crystal	symmetry	system	theory	remark	result	experimental value
tetrataenite (NiFe)	-	(110) slab, 10.7 Å thick layer	DFT (PBE)	-	mean distance to the nearest neighbour 2.491 Å; distance between the film's outermost nuclei 8.881 Å; shortest distance between two atoms 2.469 Å	-
rhombohedral ordered PbS0.5Se0.5 (11-20) surface	R-3m	10.8 Å thick layer	DFT (PBEsol)	doubtful: the gap is so narrow that the bands may be crossed or inverted	theoretical smallest direct gap 0.142 eV	bulk PbS0.5Se0.5 (alloy, Fm-3m): band gap 0.33 eV (300 K)